Computed values

Crystal, Symmetry, Case, Method, Remark, Result, lab value
ZrBaO3, "I4/mcm, No. 140", "biaxial ε_∥ = -1.5%, (001) plane", r²SCAN, without LO-TO splitting, highest optical phonon frequency at Γ 814 1/cm, "unstrained ZrBaO3 (cubic perovskite, Pm-3m): highest zone-centre phonon = 516 cm⁻¹ (single crystal, infrared reflectivity with Kramers-Kronig analysis)"
LiCuInAlSe4, I-4, -, PET-OMat-S (machine-learned potential), -, E_form -0.75 eV/atom, -
Fe5SiAs, "P4/mmm, No. 123", -, GGA-PBEsol, -, bulk modulus 195 GPa, -
AlGa4In2P7, "Imm2, No. 44", under uniaxial strain of +1% in the [100] direction, HSE, -, calculated minimum direct band gap 1.972 eV, -
SnTaBa2O6, "P4/mmm, No. 123", -, HSE03, -, DOS near E_F (about ±0.2 eV) 0.082 states/eV per atom, -
InRuSc, "I4mm, No. 107", -, revPBE0, -, calculated bandgap energy 1.40 eV, -
W2VC2N, "Amm2, No. 38", lattice fixed to that of NbW2C2N, LAK, -, DOS near E_F (about ±0.2 eV) 0.099 states/eV per atom, -
ordered Si0.125Ge0.875, "P-4m2, No. 115", under uniaxial strain of -2% in the [110] direction, Tersoff (force field), -, E_strained − E_unstrained 3.203 meV/atom; longitudinal stress in uniaxial tension (+) or compression (−) -2.278 GPa, -
Al2Ga3N4P, "Cm, No. 8", -, WC, doubtful: it includes the strain energy of another functional's geometry, E_form -0.71 eV/atom, -
Ti2SiGeO8, "I-4m2, No. 119", -, HISS, -, bulk modulus 266 GPa, -
PdNiZr4, "P4/mmm, No. 123", -, GGA-PBEsol, -, bulk modulus 133 GPa, -
zinc-blende AlAs, F-43m, +1% biaxial strain in the (111) plane, GGA-PBEsol, -, static dielectric constant κ 11.7, "unstrained AlAs (zincblende, F-43m): static permittivity = 10.06"